Computed values

With DFT-r2SCAN, we obtain for RbSc15O4 (space group P63/mmc) (remark: the magnetic order is undecided) a largest local moment of 0.48 μB, a magnetisation μ0M of 0.23 T, a magnitude of the spin polarization at the Fermi level of 12 % and an energy of the lowest non-ferromagnetic order relative to the ferromagnetic state of 0.0 meV per magnetic atom.
Calculations on Sr2FeTiO6 (space group P4/mmm) with r2SCAN+U (remark: the magnetic order is undecided) yield a largest local moment of 3.49 μB, a magnetisation μ0M of 0.40 T, a magnitude of the spin polarization at the Fermi level of 93 % and an energy of the lowest non-ferromagnetic order relative to the ferromagnetic state of 1 meV per magnetic atom.
With DFT-r2SCAN, we obtain for tetragonal Ba2YCu3O6 (space group P4/mmm) (remark: the magnetic order is undecided) a largest local moment of 0.19 μB, a magnetisation μ0M of 0.00 T, a magnitude of the spin polarization at the Fermi level of 0.00 % and an energy of the lowest non-ferromagnetic order relative to the ferromagnetic state of -3 meV per magnetic atom. In the lab, Ba2YCu3O6 (P4/mmm) shows an ordered moment of 0.66 μB (for Cu, on the magnetic Cu site, the largest, by neutron diffraction).
With DFT-PBEsol, we obtain for RbSc8Cl8 (space group R-3m) (remark: the magnetic order is undecided) a largest local moment of 0.25 μB, a magnetisation μ0M of 0.11 T, a magnitude of the spin polarization at the Fermi level of 76 % and an energy of the lowest non-ferromagnetic order relative to the ferromagnetic state of 0.0 meV per magnetic atom.
Calculations on NiTcSi14N32 (space group P-1) with DFT-r2SCAN yield a largest local moment of 1.68 μB, a magnetisation μ0M of 0.00 T and an energy of the lowest non-ferromagnetic order relative to the ferromagnetic state of -2 meV per magnetic atom.
With DFT-r2SCAN, we obtain for Ru3Nb5O16 (space group Cmm2) (remark: the magnetic order is undecided) a largest local moment of 0.42 μB, a magnetisation μ0M of 0.04 T, a magnitude of the spin polarization at the Fermi level of 100 % and an energy of the lowest non-ferromagnetic order relative to the ferromagnetic state of 0.0 meV per magnetic atom.
Calculations on CsRh3O6 (space group C2/m) with DFT-r2SCAN (remark: the magnetic order is undecided) yield a largest local moment of 0.37 μB, a magnetisation μ0M of 0.00 T, a magnitude of the spin polarization at the Fermi level of 0.00 % and an energy of the lowest non-ferromagnetic order relative to the ferromagnetic state of -2 meV per magnetic atom.
Calculations on NaRh3O6 (space group C2/m) with DFT-r2SCAN (remark: the magnetic order is undecided) yield a largest local moment of 0.30 μB, a magnetisation μ0M of 0.07 T and a magnitude of the spin polarization at the Fermi level of 28 %.
Calculations on NaSc9N9 (space group P4/mmm) with DFT-r2SCAN (remark: the magnetic order is undecided) yield a largest local moment of 0.06 μB, a magnetisation μ0M of 0.04 T and a magnitude of the spin polarization at the Fermi level of 34 %.
With DFT-r2SCAN, we obtain for Co6ZnGa5 (space group P-3m1) a largest local moment of 0.95 μB, a magnetisation μ0M of 0.00 T, a magnitude of the spin polarization at the Fermi level of 0.00 % and an energy of the lowest non-ferromagnetic order relative to the ferromagnetic state of -38 meV per magnetic atom.
Calculations on Ni3In2Ge (space group P6/mmm) with DFT-r2SCAN (remark: the magnetic order is undecided) yield a largest local moment of 0.17 μB, a magnetisation μ0M of 0.06 T, a magnitude of the spin polarization at the Fermi level of 15 % and an energy of the lowest non-ferromagnetic order relative to the ferromagnetic state of 2 meV per magnetic atom.
Calculations on Li11(PO4)4 (space group P21/m) with DFT-r2SCAN (remark: the magnetic order is undecided) yield a largest local moment of 0.35 μB, a magnetisation μ0M of 0.04 T and an energy of the lowest non-ferromagnetic order relative to the ferromagnetic state of 0.0 meV per magnetic atom.
With DFT-r2SCAN, we obtain for UPt7Hg2 (space group C2/m) a largest local moment of 1.13 μB, a magnetisation μ0M of 0.00 T, a magnitude of the spin polarization at the Fermi level of 0.00 % and an energy of the lowest non-ferromagnetic order relative to the ferromagnetic state of -8 meV per magnetic atom.
Calculations on Ca3GaO (space group Pm-3m) with DFT-PBEsol (remark: the magnetic order is undecided) yield a largest local moment of 0.12 μB, a magnetisation μ0M of 0.04 T, a magnitude of the spin polarization at the Fermi level of 0.00 % and an energy of the lowest non-ferromagnetic order relative to the ferromagnetic state of 2 meV per magnetic atom.
Calculations on Ba4Zr4Al14Te (space group P4/mmm) with DFT-r2SCAN (remark: the magnetic order is undecided) yield a largest local moment of 0.10 μB, a magnetisation μ0M of 0.01 T and a magnitude of the spin polarization at the Fermi level of 11 %.
Calculations on K3SrCaY3Mn4O16 (space group P21/m) with DFT-r2SCAN yield a largest local moment of 2.34 μB, a magnetisation μ0M of 0.00 T and an energy of the lowest non-ferromagnetic order relative to the ferromagnetic state of -3 meV per magnetic atom.